Computed values

Within LDA, Al4B3P7 [Cm] is found to have a cell volume per atom of 16 Å^3/atom.
ZrPtSi [F-43m] (-0.5% biaxial strain in the (001) plane) was studied in PBE, where its computed E<sub>g</sub> equals 1.3 eV.
Within PBEsol, Cu6SnMoS8 [Pm] (-0.5% biaxial strain in the (001) plane) is found to have a cell volume per atom of 18 Å^3/atom.
potassium selenide [P6<sub>3</sub>/mmc, hexagonal] (using the K<sub>2</sub>S cell parameters) was studied in HSE06@PBE, where its computed E<sub>g</sub> equals 3.5 eV.
Within PBE, FeWSn<sub>2</sub> intermetallic [P2<sub>1</sub>, monoclinic] is found to have an electronic density of states near the Fermi level (within about 0.2 eV) of 0.760 states/eV per atom, a spin polarization P close to the Fermi level of -47.87 % and a largest on-site spin moment of 2.164 Bohr magnetons.
KLaCrO<sub>4</sub> (potassium lanthanum chromium oxide) [Cmmm, orthorhombic] (ordering with Amm2 symmetry, 67% of pairs unlike) was studied in PBEsol (remark: doubtful: it includes the strain energy of another functional's geometry), where its formation energy from the elements equals -2.5 eV atom⁻¹.
NiPtAg<sub>2</sub>Cu<sub>4</sub> intermetallic [P4/mmm, tetragonal] (-2.4% equibiaxial strain in (001)) was studied in r2SCAN, where its electronic density of states near the Fermi level (within about 0.4 eV) equals 0.368 states/eV per atom.
Within PBEsol, ScCu2GaO4 [P-3m1] (+1.5% biaxial strain in the (0001) plane) (remark: doubtful) is found to have a hole eff. mass (directional harmonic avg.) of 2.131 m_0.
Within GW (G0W0 from PBE), ordered Ge<sub>0.5</sub>Si<sub>0.5</sub>O<sub>2</sub> [Cmmm, orthorhombic] (+1% equibiaxial strain in (100)) is found to have a computed E<sub>g</sub> of 5.2 eV.
TaNbMo3 [Cm] (-1% uniaxial strain along [010]) was studied in PBEsol, where its a equals 10.09 Å, its lattice constant b equals 3.145 Å, its unit-cell parameter c equals 7.116 Å, its mass per unit volume equals 11.61 g/cm³, its nearest-neighbor distance averaged over all atoms equals 2.729 Å and its minimum first-shell distance around Ta equals 2.747 Å.
Rb<sub>2</sub>ScAgBr<sub>6</sub> (rubidium scandium silver bromide) [I4/mmm, tetragonal] was studied in PBE, where its cell volume per atom equals 34 Å^3/atom.
Within PBEsol, a sheet of PtSSe (+3% biaxial strain in its plane) is found to have a computed E<sub>g</sub> of 1.2 eV.
ordered Mg<sub>0.4</sub>Cd<sub>0.2</sub>Zn<sub>0.4</sub>O [R3m, rhombohedral] (uniaxial strain ∥ [0001]: +1.5%) was studied in HSE06, where its computed min. direct gap equals 2.041 eV.
Co<sub>4</sub>NiSi<sub>10</sub> (cobalt nickel silicide) [R-3m, rhombohedral] was studied in SevenNet-0 (machine-learned potential), where its frequency of the lowest Γ-point optical mode (negative values denote imaginary frequencies) equals 35.17 cm^-1.
2H-silicon carbide (-2% equibiaxial strain in (11-20)) was studied in MEAM (force field), where its frequency of the lowest Γ-point optical mode (negative values denote imaginary frequencies) equals 222.4 cm^-1.
BiSb<sub>3</sub>SeTe<sub>5</sub> [Cm, monoclinic] was studied in PBE+D3(BJ), where its formation energy from the elements equals -0.1 eV atom⁻¹.
Within LAK, LaCd<sub>2</sub>Ge<sub>2</sub> (lanthanum cadmium germanide) [P-3m1, trigonal] is found to have an electronic density of states near the Fermi level (within about 0.2 eV) of 0.442 states/eV per atom.
ordered W<sub>0.75</sub>Mo<sub>0.25</sub>S<sub>2</sub> [P-6m2, hexagonal] (+1.5% equibiaxial strain in (0001)) was studied in GFN1-xTB (tight binding), where its cell volume per atom equals 18 Å^3/atom.
Within SevenNet-0 (machine-learned potential), TaSi<sub>3</sub>C<sub>4</sub> [P3m1, trigonal] (remark: without LO-TO splitting) is found to have a highest phonon wavenumber at q = 0 (without LO–TO splitting) of 822 cm^-1.
A two-dimensional (2D) nanosheet of Bi<sub>2</sub>SeTe<sub>2</sub> was studied in PBEsol, where its computed E<sub>g</sub> equals 0.9 eV.
Li5MoNAs2 [P4/mmm] was studied in WC, where its electronic density of states near the Fermi level (within about 0.2 eV) equals 0.423 states/eV per atom.
Within PBE, GeSn<sub>2</sub>N<sub>4</sub> [Pm, monoclinic] (remark: doubtful: it includes the strain energy of another functional's geometry) is found to have a formation energy from the elements of 0.3 eV atom⁻¹.
Within PET-OMAD-S+D3(BJ) (machine-learned potential), tetragonal silver(II) oxide is found to have a cell volume per atom of 13 Å^3/atom. As measured, AgO (I41/a) has a volume of 13.31 Å³/atom (diffraction).
hexagonal lanthanum oxide was studied in PBE, where its G<sub>Hill</sub> equals 37.13 GPa, its modulus of elasticity (Hill average) equals 100.6 GPa, its second-order elastic constant C<sub>11</sub> equals 198.2 GPa, its second-order elastic constant C<sub>12</sub> equals 118.0 GPa and its second-order elastic constant C<sub>13</sub> equals 77.65 GPa.
Within LDA+U, sodium ferrate(V) [Pmn2<sub>1</sub>, orthorhombic] (-0.8% equibiaxial strain in (001)) is found to have a magnetic moment of 0.4 μB per atom.
Within r2SCAN, ordered CdSi<sub>0.75</sub>Ge<sub>0.25</sub>N<sub>2</sub> [P1, triclinic] (using the Zn<sub>4</sub>Si<sub>3</sub>GeN<sub>8</sub> cell parameters) is found to have a nearest-neighbor distance averaged over all atoms of 1.794 Å and a mean bond length between the Cd site and its 4 nearest neighbours of 2.148 Å.
Si<sub>5</sub>C<sub>3</sub>Ge<sub>2</sub> [Imm2, orthorhombic] was studied in r2SCAN (remark: doubtful: it relaxed to a cell whose proportions differ from the given one's by over 8%), where its cell volume per atom equals 14 Å^3/atom.
calcium disilicide [I4<sub>1</sub>/amd, tetragonal] was studied in r2SCAN, where its cell volume per atom equals 20 Å^3/atom. Experimentally, CaSi2 (P-3m1) has a volume of 22.25 Å³/atom (diffraction).
Within PBE+D3(BJ), ZrSSe [P3m1, trigonal] is found to have a computed min. direct gap of 0.661 eV.
Within MACE-MPA-0 (machine-learned potential), ordered TaAs<sub>0.5</sub>P<sub>0.5</sub> [Imm2, orthorhombic] (uniaxial strain ∥ [010]: +0.5%) is found to have a cell volume per atom of 17 Å^3/atom.
Within LDA, ordered Ta<sub>0.5</sub>Nb<sub>0.5</sub>Mo [Pmmm, orthorhombic] is found to have a computed E<sub>g</sub> of 0.0 eV.
A sheet of Sb4Se3Te3 (+1.5% biaxial strain in its plane) was studied in r2SCAN (remark: doubtful), where its hole eff. mass (directional harmonic avg.) equals 0.976 m_0.